Computed values

Zn4(C2O4)(PO4)2·2H2O (P21/c, No. 14) by r²SCAN+rVV10 → gap slope with pressure -42.5 meV/GPa, calculated gap slope with log volume 2.67 eV, calculated least direct gap slope with log volume 2.56 eV, hydrostatic bulk modulus 62.9 GPa
PbO2 (I41/amd) by DFT (r2SCAN) → gap slope with pressure 23.7 meV/GPa, calculated gap slope with log volume -2.66 eV, calculated least direct gap slope with log volume -4.71 eV, hydrostatic bulk modulus 112 GPa; vs expt.: PbO2 (P42/mnm): bulk modulus = 170 GPa
C9H11NO3S (P21/m, No. 11) by r²SCAN+rVV10 → gap slope with pressure -26.2 meV/GPa, calculated gap slope with log volume 0.31 eV, calculated least direct gap slope with log volume 0.23 eV, hydrostatic bulk modulus 11.9 GPa
C3H14FGe2InN2O7 (P-1, No. 2) by r²SCAN+rVV10 → gap slope with pressure 80.5 meV/GPa, calculated gap slope with log volume -2.02 eV, calculated least direct gap slope with log volume -1.91 eV, hydrostatic bulk modulus 25.1 GPa
bismuth sulfide (R-3c, No. 167) by r²SCAN+rVV10 → gap slope with pressure -45.5 meV/GPa, calculated gap slope with log volume 2.65 eV, calculated least direct gap slope with log volume 1.87 eV, hydrostatic bulk modulus 58.2 GPa; vs expt.: Bi2S3 (Pnma): bulk modulus = 36.6 GPa (pressure-volume equation of state)
LaAuS2 (Pnnm) by r²SCAN+rVV10 → gap slope with pressure -66.9 meV/GPa, calculated gap slope with log volume 3.54 eV, calculated least direct gap slope with log volume 2.84 eV, hydrostatic bulk modulus 53.0 GPa
36H-silicon carbide by DFT (r2SCAN) → gap slope with pressure -0.5 meV/GPa, calculated gap slope with log volume 0.12 eV, calculated least direct gap slope with log volume -0.13 eV, hydrostatic bulk modulus 228 GPa; vs expt.: SiC (3C, F-43m): pressure slope of the gap = -3.4 meV/GPa (reanalysed experimental data, absorption edge); SiC (zinc blende (3C, beta), F-43m): bulk modulus = 225 GPa (quoted earlier experiment)
C9H7NO4Zn (C2/c, No. 15) by r²SCAN+rVV10 → gap slope with pressure -44.8 meV/GPa, calculated gap slope with log volume 1.35 eV, calculated least direct gap slope with log volume 1.30 eV, hydrostatic bulk modulus 30.3 GPa
BaRu2O6 (Pbam) by DFT (r2SCAN) → gap slope with pressure -4.8 meV/GPa, calculated gap slope with log volume 0.66 eV, calculated least direct gap slope with log volume 0.57 eV, log moment slope with log volume 0.28, hydrostatic bulk modulus 137 GPa
barium calcium oxide (Ba3CaO4) (Amm2, No. 38) by DFT (r2SCAN) → gap slope with pressure -42.2 meV/GPa, calculated gap slope with log volume 2.94 eV, calculated least direct gap slope with log volume 2.94 eV, hydrostatic bulk modulus 69.5 GPa
rock-salt AgCl (Fm-3m) by DFT (r2SCAN) → gap slope with pressure -0.5 meV/GPa, calculated gap slope with log volume 0.02 eV, calculated least direct gap slope with log volume -3.46 eV, hydrostatic bulk modulus 50.5 GPa; vs expt.: bulk modulus = 44 GPa (adiabatic)
barium indium tantalum sulfide (Ba2InTaS6) (P21/c, No. 14) by r²SCAN+rVV10 → gap slope with pressure 25.5 meV/GPa, calculated gap slope with log volume -1.89 eV, hydrostatic bulk modulus 74.0 GPa
yttrium pyrogermanate (P43212, No. 96) by DFT (r2SCAN) → gap slope with pressure 37.6 meV/GPa, calculated gap slope with log volume -5.55 eV, calculated least direct gap slope with log volume -5.55 eV, hydrostatic bulk modulus 148 GPa
barium vanadium oxide (Ba2VO4) (P21/c, No. 14) by r²SCAN+U → gap slope with pressure -2.8 meV/GPa, calculated gap slope with log volume 0.19 eV, calculated least direct gap slope with log volume 0.19 eV, log moment slope with log volume 0.14, hydrostatic bulk modulus 67.4 GPa
LaBi6O4(PO4)4 (P-1, No. 2) by DFT (r2SCAN) → gap slope with pressure -5.2 meV/GPa, calculated gap slope with log volume 0.36 eV, calculated least direct gap slope with log volume -0.38 eV, hydrostatic bulk modulus 70.0 GPa
zinc aluminum telluride (Fd-3m, No. 227) by r²SCAN+rVV10 → gap slope with pressure -13.6 meV/GPa, calculated gap slope with log volume 0.78 eV, calculated least direct gap slope with log volume 0.69 eV, hydrostatic bulk modulus 57.5 GPa
magnesium zinc cobalt oxide (Mg14ZnCoO16) (Pmmm, No. 47) by r²SCAN+U → gap slope with pressure -8.6 meV/GPa, calculated gap slope with log volume 1.46 eV, log moment slope with log volume 0.03, hydrostatic bulk modulus 170 GPa
orthorhombic thallium(I) nitrate by DFT (r2SCAN) → gap slope with pressure -19.8 meV/GPa, calculated gap slope with log volume 0.57 eV, calculated least direct gap slope with log volume 0.53 eV, hydrostatic bulk modulus 28.5 GPa; vs expt.: bulk modulus = 23.5 GPa
potassium copper zirconium sulfide (KCuZrS3) (Cmcm, No. 63) by DFT (r2SCAN) → gap slope with pressure -7.6 meV/GPa, calculated gap slope with log volume 0.30 eV, calculated least direct gap slope with log volume 0.06 eV, hydrostatic bulk modulus 39.3 GPa
magnesium mercury tin arsenide (MgHgSn2As4) (I-4, No. 82) by r²SCAN+rVV10 → gap slope with pressure 86.6 meV/GPa, calculated gap slope with log volume -4.88 eV, calculated least direct gap slope with log volume -4.88 eV, hydrostatic bulk modulus 56.4 GPa
thallium silver telluride (TlAgTe) (Pnma, No. 62) by r²SCAN+rVV10 → gap slope with pressure -8.1 meV/GPa, calculated gap slope with log volume 0.36 eV, calculated least direct gap slope with log volume 0.92 eV, hydrostatic bulk modulus 43.9 GPa
bismuth indium oxide (BiInO4) (P2/c, No. 13) by DFT (r2SCAN) → gap slope with pressure 41.5 meV/GPa, calculated gap slope with log volume -6.02 eV, calculated least direct gap slope with log volume -5.90 eV, hydrostatic bulk modulus 145 GPa
strontium silver gallium fluoride (SrAgGaF6) (P-31c, No. 163) by DFT (r2SCAN) → gap slope with pressure -32.1 meV/GPa, calculated gap slope with log volume 1.09 eV, calculated least direct gap slope with log volume 1.09 eV, hydrostatic bulk modulus 33.9 GPa
strontium calcium sulfide (SrCa3S4) (Cmmm, No. 65) by DFT (r2SCAN) → gap slope with pressure -37.5 meV/GPa, calculated gap slope with log volume 2.21 eV, calculated least direct gap slope with log volume 2.21 eV, hydrostatic bulk modulus 58.8 GPa